When bcc Ta is calculated with optB88-vdW, the average volume per atom is 18.1 Å3/atom. In the lab, Ta (Im-3m) shows a volume of 18.06 Å³/atom (diffraction).